First-principles data

HfMo6P4 (P-6m2) | DFT-r2SCAN | lattice constant a: 7.584 Å | lattice constant c: 3.255 Å | density: 8.994 g/cm³ | mean distance to the nearest neighbour: 2.491 Å | shortest distance from Mo to its first shell of neighbours: 2.427 Å | longest distance from Mo to its first shell of neighbours: 2.899 Å
AgAlMo8Nb4Ti2 (C2/m), -0.8% uniaxial strain parallel to [100] | DFT-r2SCAN | lattice constant a: 14.82 Å | lattice constant b: 4.517 Å | lattice constant c: 7.835 Å | density: 8.797 g/cm³ | mean distance to the nearest neighbour: 2.705 Å | shortest distance from Al to its first shell of neighbours: 2.728 Å
C7H10O5 (P21), at a pressure of 1.5 GPa | r2SCAN+D3(BJ) | lattice constant a: 4.997 Å | lattice constant b: 7.502 Å | lattice constant c: 9.359 Å | density: 1.653 g/cm³ | mean distance to the nearest neighbour: 1.143 Å | shortest distance from O to its first shell of neighbours: 0.989 Å
Al4As3In2N3 (Cm) | DFT-r2SCAN | lattice constant a: 13.76 Å | lattice constant b: 3.627 Å | lattice constant c: 8.715 Å | density: 4.791 g/cm³ | mean distance to the nearest neighbour: 2.117 Å | β of the conventional cell: 105.6 °
ordered ZrS0.2Se1.8 (P3m1), at a pressure of 3 GPa | HSE06+D3 | lattice constant a: 3.705 Å | lattice constant c: 29.52 Å | density: 5.673 g/cm³ | mean distance to the nearest neighbour: 2.645 Å | shortest distance from Se to its first shell of neighbours: 2.659 Å | longest distance from Se to its first shell of neighbours: 2.673 Å
Au4Mg3Mn (I4/mmm) | DFT-PBEsol | lattice constant a: 4.559 Å | lattice constant c: 12.90 Å | density: 11.34 g/cm³ | mean distance to the nearest neighbour: 2.775 Å | shortest distance from Au to its first shell of neighbours: 2.767 Å | longest distance from Au to its first shell of neighbours: 3.315 Å
B3Ca5FO9 (Cm) | DFT-r2SCAN | lattice constant a: 8.145 Å | lattice constant b: 16.08 Å | lattice constant c: 3.541 Å | density: 2.885 g/cm³ | mean distance to the nearest neighbour: 1.692 Å | β of the conventional cell: 100.7 ° [measured: a = 8.129, b = 16.051, c = 3.539 Å (diffraction structure determination, on the paper's own axes)]
O6PdY2Zn (R-3) | DFT-HSE06 | lattice constant a: 5.559 Å | lattice constant c: 13.18 Å | density: 6.293 g/cm³ | mean distance to the nearest neighbour: 2.036 Å
AsGa4NP2 (Cm), -3% uniaxial strain parallel to [001] | DFT-r2SCAN | lattice constant a: 12.38 Å | lattice constant b: 3.775 Å | lattice constant c: 6.273 Å | density: 4.960 g/cm³ | mean distance to the nearest neighbour: 2.165 Å | shortest distance from N to its first shell of neighbours: 1.970 Å
cubic double perovskite AlO6SbSr2 | DFT-PBEsol | lattice constant a: 7.775 Å | density: 5.935 g/cm³ | mean distance to the nearest neighbour: 2.085 Å
Mo2RhPt (Cmmm) | DFT-r2SCAN | lattice constant a: 5.432 Å | lattice constant b: 8.060 Å | lattice constant c: 2.715 Å | density: 13.69 g/cm³ | mean distance to the nearest neighbour: 2.715 Å | shortest distance from Pt to its first shell of neighbours: 2.715 Å
AgCu2GaTe4 (I-42m), under biaxial strain of +1% in the (001) plane | DFT-r2SCAN | lattice constant a: 6.160 Å | lattice constant c: 11.67 Å | density: 6.115 g/cm³ | mean distance to the nearest neighbour: 2.591 Å | shortest distance from Te to its first shell of neighbours: 2.559 Å | longest distance from Te to its first shell of neighbours: 2.737 Å